Simulation summary

Within r²SCAN+rVV10, monoclinic Mo$_{4}$SeTe$_{7}$ in Cm (-3.6% biaxial strain in the (100) plane) (remark: doubtful) is found to have a mean electron mass of 0.43 m_e.

tetragonal BaIn$_{6}$Zn in P4/mmm was studied in mTASK, where its theoretical band gap equals 0.00 eV.

Experiment gives unstrained TiCr2 (P63/mmc) a volume of 14.05 Å³/atom (diffraction). Within r2SCAN meta-GGA, C14 TiCr2 in P63/mmc (-3% biaxial strain in the (0001) plane) is found to have a volume of 12.9 Å³/atom.

orthorhombic Co$_{2}$Fe$_{3}$MnNi$_{2}$ in Amm2 (at 10 GPa) was studied in PBEsol+DMFT, where its largest lasting moment of a d shell in the paramagnet equals 1.518 μB, its largest instantaneous moment of a d shell equals 2.408 μB and its mass enhancement of the quasiparticles equals 2.795.

orthorhombic As$_{2}$CrRu in Pmc2$_{1}$ (on the lattice of RuCrP2) was studied in GGA-PBEsol, where its density of states within about 0.2 eV of the Fermi level equals 0.824 states/eV per atom.

Mg2ZrCu in P4/mmm was studied in LAK (remark: doubtful: it includes the strain energy of another functional's geometry), where its energy relative to the I4/mmm structure equals 91.11 meV/atom.

tetragonal F$_{2}$H$_{4}$LuSc in I4/mmm (on the lattice of LuAlH4F2) was studied in r2SCAN meta-GGA, where its mean electron mass equals 0.65 m_e.

orthorhombic Ag$_{2}$CaGeO$_{4}$ in I222 (on the lattice of SrAg2GeO4) was studied in vdW-DF-cx, where its density of states within about 0.2 eV of the Fermi level equals 0.048 states/eV per atom.

Within DFT-LDA, tetragonal CdMgRh$_{8}$Sn$_{2}$Zn$_{4}$ in I4/mmm (on the lattice of MgCdRh8Zn4Ge2) is found to have a density of states within about 0.4 eV of the Fermi level of 0.340 states/eV per atom.

monoclinic C$_{2}$Cr$_{3}$MoNb in Cm (+2% uniaxial strain along [001], other dimensions held) was studied in HSEsol (remark: doubtful: the average over energy may be far from the value at the Fermi level itself, and can even change the other way), where its density of states within about 0.2 eV of the Fermi level equals 0.435 states/eV per atom.

Experimentally, HgS (P3121) at ambient pressure has a band gap of 2.1 eV (red form). Within DD-r²SCANH, cinnabar (HgS) (at 0.5 GPa) is found to have a theoretical smallest direct gap of 2.583 eV.

orthorhombic Ga$_{4}$HfTi$_{2}$ in Immm was studied in r2SCAN meta-GGA, where its density of states within about 0.2 eV of the Fermi level equals 0.445 states/eV per atom.

Within DFT-LDA, rhombohedral C$_{6}$GeSi$_{7}$ in R3m (remark: doubtful: it includes the strain energy of another functional's geometry) is found to have an energy of formation of -0.09 eV/atom.

trigonal Ti$_{5}$W$_{4}$ in P$\bar{3}$m1 was studied in PET-OMat-S (machine-learned potential), where its elastic constant C44 equals 26.83 GPa, its Poisson's ratio (Hill average) equals 0.408, its longitudinal speed of sound in a polycrystal equals 4.253 km/s, its transverse speed of sound in a polycrystal equals 1.678 km/s and its elastic Debye temperature equals 223.1 K.

Within r2SCAN meta-GGA, cubic CoMn$_{2}$Sn in F$\bar{4}$3m (at 15 GPa) is found to have a density of states within about 0.2 eV of the Fermi level of 0.704 states/eV per atom, a mean Fermi velocity of 3.294 10⁵ m/s, a spin polarisation near the Fermi level of -53.03 % and a largest spin moment on one atom of 3.673 μB.

rhombohedral La$_{2}$MgSe$_{6}$Si in R$\bar{3}$ was studied in r²SCANh, where its theoretical band gap equals 1.36 eV.

Within PET-OMAD-S (machine-learned potential), AuSb3O6 in P2/m (at 10 GPa) is found to have a volume of 13.3 Å³/atom.

Within optB88-vdW, monoclinic In$_{2}$Sb$_{2}$Se$_{3}$Te$_{3}$ in P2/m (on the lattice of Bi2Sb2Se3Te3) is found to have a density of states within about 0.2 eV of the Fermi level of 0.338 states/eV per atom.

Within GGA-PBEsol, monoclinic C$_{2}$Ge$_{3}$Si in Cm is found to have a theoretical band gap of 0.00 eV.

Within PET-MAD-S 1.6 (machine-learned potential), orthorhombic F$_{12}$HfSr$_{2}$Zr in C222 (remark: without LO-TO splitting) is found to have a top optical phonon of 579 cm-1.

trigonal Cs$_{2}$F$_{6}$Mn in P$\bar{3}$m1 (+1% biaxial strain in the (0001) plane) was studied in PET-OMat-S (machine-learned potential), where its volume equals 19.6 Å³/atom.

orthorhombic AlMn in Imma (no spin) was studied in AM05 (remark: doubtful: it includes the strain energy of another functional's geometry), where its energy relative to the ferromagnetic start equals 111.2 meV per Mn atom.

Within GGA-PBEsol, trigonal CdCoCsH$_{6}$ in P312 (at 3 GPa) is found to have a volume of 12.3 Å³/atom.

Within r²SCAN+D3(BJ), triclinic C$_{6}$H$_{8}$N$_{3}$S$_{5}$Re in P$\bar{1}$ is found to have a bulk modulus of 13 GPa.